First-principles data

DFT (PBEsol) gives SrZn₂GaSi [I4mm] (+2.4% strain along the [100] axis, no transverse cell relaxation) a D(E) averaged from about 0.2 eV below to about 0.2 eV above EF of 0.252 states/eV per atom, a strain energy of 3.908 meV/atom and a uniaxial tensile stress (negative in compression) of 2.741 GPa.
BEEF-vdW gives HfPtS₂Se₂ [P3̄m1] (remark: without LO-TO splitting) a top zone-centre optical mode of 310 1/cm.
DFT (LDA) gives ordered Sn₀.₅Ge₀.₅As [I4̄2d] an atomic volume of 23 A^3/atom.
DFT (r2SCAN) predicts that NbSiBi [P4/nmm] has an atomic volume of 20 A^3/atom.
DFT (LDA) predicts that Sr₂Ca₂Bi₂S [I4/mmm] has a ΔEf of -1.4 eV per atom.
DFT (r2SCAN) gives ordered In₀.₂Ga₀.₈As [R3m] a calculated Eg of 0.4 eV. When In0.2Ga0.8As (alloy, F-43m) is measured, the band gap is 1.13 eV (film, 300 K, direct; epitaxial single crystal on (100) GaAs, n = 1e17-1e18 cm-3, electroreflectance).
hybrid DFT (HSE06) predicts that AgCu₂Ga [P4/mmm] (same cell size and shape as RhCu₂Ga) (remark: doubtful: differences from other cells or methods may come from unequal k-meshes, smearings or other settings) has a lowest zone-centre optic mode frequency (negative when imaginary) of 107.3 1/cm.
hybrid DFT (HSE06) predicts that Li₃PTeSe₃ [Cm] has a calculated minimum vertical band gap of 2.608 eV.
PET-MAD-S 1.6 (machine-learned potential) predicts that Au₅In [R32] has an atomic volume of 18 A^3/atom.
hybrid DFT (HSE06) gives wurtzite GaP (+0.5% (112̄0) biaxial strain) a calculated minimum vertical band gap of 2.187 eV. In experiments on GaP (P63mc), the band gap is 2.19 eV (nanostructure, film, 10 K, photoluminescence excitation).
DFT (r2SCAN) predicts that Mg4AuCu [I422] has a lowest zone-centre optic mode frequency (negative when imaginary) of 109.2 1/cm.
PET-OMAD-S+D3(BJ) (machine-learned potential) predicts that orthorhombic HgO (under +1.12% shear between [100] and [001]) (remark: without LO-TO splitting) has a top zone-centre optical mode of 576 1/cm.